{"formula": "zinc-blende CdS", "expt.": "volume = 24.81 Å³/atom (diffraction)", "xc": "PBE+D3(BJ)", "average volume per atom [Å³/atom]": 24.9}
{"formula": "WSeTe", "case": "sheet", "xc": "HSE06 hybrid DFT", "remark": "doubtful", "electron affinity χ [eV]": 3.80}
{"formula": "trigonal Ge3SSeTe", "sg": "P3m1", "xc": "PET-OMat-S (machine-learned potential)", "elastic stiffness constant C44 [GPa]": 25.17, "Poisson's ratio from the Hill-averaged bulk and shear moduli": 0.266, "longitudinal wave speed c_L in a polycrystal [km s⁻¹]": 3.389, "transverse wave speed c_T in a polycrystalline solid [km s⁻¹]": 1.915, "Debye characteristic temperature from elastic data [K]": 218.5}
{"formula": "Cs2OsCl3Br3", "sg": "Fmm2", "xc": "r2SCAN meta-GGA", "N(E) within ~0.2 eV of E_F [states/eV per atom]": 0.311, "spin polarisation in the vicinity of the Fermi level [%]": -99.90, "maximum spin magnetic moment on a single atom [Bohr magnetons]": 1.549}
{"formula": "CuI", "sg": "P3m1", "case": "+2% biaxial strain in the (0001) plane, other dimensions held", "xc": "r2SCAN+D3(BJ)", "mean NN distance [Å]": 2.581, "minimum distance from I to its nearest neighbors [Å]": 2.576, "d_max from I to its first coordination shell [Å]": 2.686}
{"formula": "δ-WN", "sg": "P-6m2", "xc": "GGA-PBE", "wavenumber of the lowest-lying optical phonon at the Brillouin zone centre (negative if imaginary) [1/cm]": 450.2}
{"formula": "monoclinic MgZnO2", "sg": "Cm", "case": "+2% uniaxial deformation along [100]", "xc": "rigid-ion Morse (force field)", "average volume per atom [Å³/atom]": 11.9}
{"formula": "trigonal SnVSeTe3", "sg": "P3m1", "xc": "rev-vdW-DF2", "ρ [g/cc]": 6.419, "mean NN distance [Å]": 2.813, "a-axis length [Å]": 3.643, "length of lattice vector c [Å]": 14.21, "average distance from the Sn site to its 6 nearest neighbors [Å]": 3.001}
{"formula": "SrLaScO4", "sg": "I4mm", "xc": "GGA-PBEsol", "average volume per atom [Å³/atom]": 14.3}
{"formula": "CsCl-type TiRh", "xc": "GGA-PBE", "N(E) within ~0.2 eV of E_F [states/eV per atom]": 1.534}
{"formula": "SnSiO4", "sg": "Cmmm", "case": "-1.5% biaxial strain in the (001) plane", "xc": "DFT-LDA", "average volume per atom [Å³/atom]": 9.4}
{"formula": "hexagonal ScV6GaGe5", "sg": "P-6m2", "xc": "GGA-PBE", "average volume per atom [Å³/atom]": 15.4}